Computed values

A15 Nb3Pt | WC | atomic volume 17.0 Å³ per atom [expt.: volume 16.96 Å³/atom (diffraction)]
24R-SiC (space group R3m) | DFT-PBEsol | atomic volume 10.3 Å³ per atom [expt.: volume 10.37 Å³/atom (24-layer polytype, diffraction)]